As measured, AuCu (P4/mmm) has a volume of 14.39 Å³/atom (diffraction). Calculations on L10 AuCu in #123 with GGA-PBEsol yield a V/N of 14.2 Å³ per atom.

Experimentally, unstrained CeO2 (Fm-3m) has a volume of 13.18 Å³/atom (298 K, diffraction). With r²SCAN, we obtain for ceria (CeO2) in #225 (+0.75% biaxial strain in the (001) plane) a V/N of 13.5 Å³ per atom.

With GGA-PBE, we obtain for CuAu-type InGaAs2 a V/N of 26.6 Å³ per atom.

Experimentally, SrF2 (Fm-3m) has a volume of 16.26 Å³/atom (diffraction). With PET-OMAD-S (machine-learned potential), we obtain for cubic SrF2 in Fm-3m a V/N of 15.9 Å³ per atom.

As measured, ScRh (Pm-3m) has a volume of 16.45 Å³/atom (diffraction). With PET-OMAD-S (machine-learned potential), we obtain for B2 ScRh in Pm-3m a V/N of 16.1 Å³ per atom.

With r²SCAN, we obtain for AlBPSb in P3m1 (+2.4% uniaxial strain along [0001]) a V/N of 19.9 Å³ per atom.

When unstrained Ni3Sn2S2 (R-3m) is measured, the volume is 16.19 Å³/atom (diffraction). With PET-OMat-S (machine-learned potential), we obtain for shandite Ni3Sn2S2 (-0.75% biaxial strain in the (0001) plane) a V/N of 16.5 Å³ per atom.

Measurements on CdP2O6 (C2/c) find a volume of 13.41 Å³/atom (296 K, diffraction). With GGA-PBEsol, we obtain for CdP2O6 in P-31m a V/N of 9.8 Å³ per atom.

With GGA-PBEsol, we obtain for LaAuSn in #186 a V/N of 25.2 Å³ per atom.

Measurements on unstrained CaZn2Sb2 (P-3m1) find a volume of 25.50 Å³/atom (diffraction). With LDA, we obtain for CaZn2Sb2 in #164 (-1% biaxial strain in the (0001) plane) a V/N of 23.7 Å³ per atom.

Measurements on Ti2Pd (I4/mmm) find a volume of 16.00 Å³/atom (diffraction). With MACE-MPA-0 (machine-learned potential), we obtain for MoSi2-type Ti2Pd in #139 a V/N of 16.0 Å³ per atom.

As measured, unstrained RuAl (Pm-3m) has a volume of 13.39 Å³/atom (diffraction). Calculations on B2 ruthenium aluminide in #221 (-1% biaxial strain in the (001) plane) with r²SCAN yield a V/N of 13.1 Å³ per atom.